| Compound | Space group | Case | experiment | Theory | Remark | Result |
|---|---|---|---|---|---|---|
| γ′-AlCo₃ | - | - | - | DFT-PBEsol | - | lattice constant a 3.529 Å |
| C₁₀H₄F₂O₂Te | No. 62 | - | - | HSE06+D3 | doubtful: two programs disagree under rVV10 | lattice constant a 20.31 Å; lattice constant c 4.156 Å |
| HgZnSn₂Sb₄ | No. 5 | - | - | DFT-r2SCAN | - | lattice constant a 9.093 Å; lattice constant b 12.86 Å; lattice constant c 6.430 Å; density 6.185 g/cm³; mean distance to the nearest neighbour 2.723 Å |
| β-CuCNS | No. 160 | -1.6% strain applied along the [112̄0] axis | unstrained CuCNS (3-layer polytype, R3m): a = 3.857, c = 16.449 Å (powder X-ray diffraction); unstrained CuCNS (phase not stated): density = 2.85 g/cm³ (288 to 298 K) | DFT-HSE06 | - | lattice constant a 3.899 Å; lattice constant c 16.44 Å; density 2.836 g/cm³; mean distance to the nearest neighbour 1.476 Å; shortest distance from S to its first shell of neighbours 1.656 Å; longest distance from S to its first shell of neighbours 1.656 Å |
| Hf₃MoN₃ | No. 160 | - | - | DFT-r2SCAN | - | lattice constant a 3.129 Å; lattice constant c 31.52 Å; density 12.56 g/cm³; mean distance to the nearest neighbour 2.209 Å; shortest distance from Hf to its first shell of neighbours 2.192 Å; longest distance from Hf to its first shell of neighbours 2.285 Å |
| NbMo8 | I4/mmm | -0.5% biaxial strain in the (001) plane | - | DFT-r2SCAN | - | lattice constant a 9.450 Å; lattice constant c 3.177 Å; density 10.07 g/cm³; mean distance to the nearest neighbour 2.711 Å; shortest distance from Mo to its first shell of neighbours 2.688 Å; longest distance from Mo to its first shell of neighbours 2.760 Å |
| Mg₃AuAg₂ | No. 123 | - | - | DFT-r2SCAN | - | lattice constant a 3.321 Å; lattice constant c 9.657 Å; density 7.571 g/cm³; mean distance to the nearest neighbour 2.836 Å |
| TiMo₂S₂Se₄ | No. 156 | -1% strain applied along the [11̄00] axis | - | r2SCAN+D3(BJ) | - | lattice constant a 3.289 Å; lattice constant c 19.46 Å; density 5.609 g/cm³; mean distance to the nearest neighbour 2.486 Å; shortest distance from S to its first shell of neighbours 2.420 Å; longest distance from S to its first shell of neighbours 2.430 Å |